{"compound": "(10-10) hexagonal Ca2RhAl3 surface", "space_group": "P6_3/mmc, no. 194", "system": "14.4 Å thick film", "method": "HSE12s", "calculated band gap [eV]": 0.0}
{"compound": "Hf3SnSe8", "space_group": "P2/m", "method": "HSE06+D3", "calculated smallest direct gap [eV]": 0.867}
{"compound": "Ga5AlP3Sb3", "space_group": "Pmm2", "system": "neutral Ga-on-Sb antisite (site 3 of 3), 24-atom cell, from the pure elements", "method": "GGA-PBEsol", "formation energy [eV]": 0.8}
{"compound": "Pd2Te3", "space_group": "P-3m1", "system": "neutral Pd vacancy (7-fold site), 30-atom cell, Te-rich", "method": "PET-OMAD-S (machine-learned potential)", "formation energy [eV]": 0.3}
{"compound": "(010) monoclinic Ba2SrWO6 surface", "space_group": "C2/m, no. 12", "system": "9.0 Å thick film", "method": "WC", "calculated band gap [eV]": 2.6}
{"compound": "cubic WPd12", "space_group": "Im-3, no. 204", "method": "GGA-PBEsol", "remark": "without LO-TO splitting", "highest zone-center phonon [cm-1]": 234}
{"compound": "(100) tetragonal Lu2Cu2In surface", "space_group": "P4/mbm, no. 127", "system": "10.9 Å thick film", "method": "HSE", "work function [eV]": 3.3}
{"compound": "trigonal In2NP", "space_group": "P3m1, no. 156", "system": "neutral H_i center, 32-atom supercell", "method": "r²SCAN", "largest shift of a host atom [Å]": 0.599}
{"compound": "rhombohedral YZnAsO", "space_group": "R-3m, no. 166", "system": "neutral O_i center, 32-atom supercell", "lab value": "undoped YZnAsO (P4/nmm): band gap = 1.9 eV (optical)", "method": "DD-RSH-CAM", "calculated widest gap near the Fermi level [eV]": 1.429, "calculated gap between filled and empty levels [eV]": 1.429}
{"compound": "tetragonal Ga2PAs", "space_group": "P-4m2, no. 115", "system": "neutral Ga_As center, 32-atom supercell", "lab value": "undoped Ga2PAs (alloy, F-43m): band gap = 2.0 eV (300 K)", "method": "r²SCAN", "remark": "doubtful: the moment doesn't fit the electron count, so bands are partly filled on this k-mesh", "calculated widest gap near the Fermi level [eV]": 0.726, "calculated gap between filled and empty levels [eV]": 0.000}
{"compound": "(11-20) rhombohedral Ba2Pt6GaAs surface", "space_group": "R-3m, no. 166", "system": "10.0 Å thick film", "method": "r2SCAN+SOC", "remark": "doubtful: it includes the strain energy of another functional's geometry", "surface energy [J/m2]": 1.0}
{"compound": "monoclinic CsSnSb", "space_group": "C2/m, no. 12", "system": "neutral v_Sn center, 36-atom supercell", "method": "r2SCAN+SOC", "density of states within about 0.4 eV of the Fermi level [states/eV per atom]": 0.264}
{"compound": "SrPt2CuGa", "space_group": "I-4m2", "system": "(100) surface, 8.3 Å film", "method": "HSE", "remark": "doubtful: it includes the strain energy of another functional's geometry", "surface energy [J/m2]": 1.0}
{"compound": "tetragonal Nb3Au2", "space_group": "I4/mmm, no. 139", "method": "r2SCAN+D3(BJ)-ATM+SOC", "density of states within about 0.4 eV of the Fermi level [states/eV per atom]": 0.627}
{"compound": "hexagonal InGaO3", "space_group": "P6_3/mmc, no. 194", "lab value": "InGaO3 (β-Ga2O3 type, C2/m): band gap = 3.3 eV (approximate)", "method": "HSE", "calculated widest gap near the Fermi level [eV]": 3.309, "calculated gap between filled and empty levels [eV]": 3.309}
{"compound": "MgBe2Se3", "space_group": "Cc", "system": "(010) surface, 11.5 Å film", "method": "HSEsol", "remark": "doubtful: it includes the strain energy of another functional's geometry", "surface energy [J/m2]": 0.5}